Q: What does r2SCAN give for Zr3Ir2Au4 [C2/m, #12]?
A: The magnetic moment per atom is 0.00 μB per atom.

Task: estimate the r2SCAN result for NiZn4 [Im-3m, #229].
Answer: formation energy -0.06 eV/atom

Task: estimate the r²SCAN+U result for Ba2CaCrO6 [Fm-3m, #225] (element: O).
Answer: surface V_O formation energy -0.05 eV

Q: What does HSE06 give for TlIn2F7 [C2/m]?
A: The calculated min. direct gap is 4.96 eV and the calculated band gap including spin-orbit coupling is 4.89 eV.

Q: What does r²SCAN+rVV10 give for the (10-4) surface of TiGe2F8 [Pc, #7]?
A: The specific surface energy is 0.28 J/m².

Experiment gives GeSe0.75S0.25 (alloy, Pnma) a band gap of 1.27 eV (nanostructure, diffuse reflectance).
Q: What does HSE06 give for ordered GeSe0.75S0.25 [R3m, #160]?
A: The calculated min. direct gap is 0.45 eV and the calculated band gap including spin-orbit coupling is 0.44 eV.

Q: What does r²SCAN+rVV10 give for the (102) surface of ZnBe3Se4 [I-42m, #121]?
A: The specific surface energy is 0.65 J/m².

Task: estimate the r2SCAN result for Sr7GeN6 [Pbcn, #60].
Answer: elongation of the equilibrium morphology 1.03, flatness of the Wulff construction 1.13, fraction of the Wulff shape covered by the predominant {hkl} family 29 %, average surface energy γ_avg of the Wulff particle 0.89 J/m², formation energy E_f of 5 nm NPs -0.631 eV/atom and sphericity Ψ of the equilibrium particle shape 0.95

Task: estimate the r2SCAN result for PtTiO4 [Cmmm, #65].
Answer: magnetic moment per atom 0.00 μB per atom

Q: What does revTPSS give for a H interstitial in Ta3BC2 [Cmcm, #63]?
A: The change in total magnetic moment of the cell on adding one H atom is 0.00 μB.

Task: estimate the r2SCAN result for ordered CdTe0.5S0.5 [R3m, #160].
Answer: magnetic moment per atom 0.00 μB per atom

Task: estimate the r2SCAN result for Na2ScRhSi4O12 [P2/c].
Answer: formation energy -2.75 eV/atom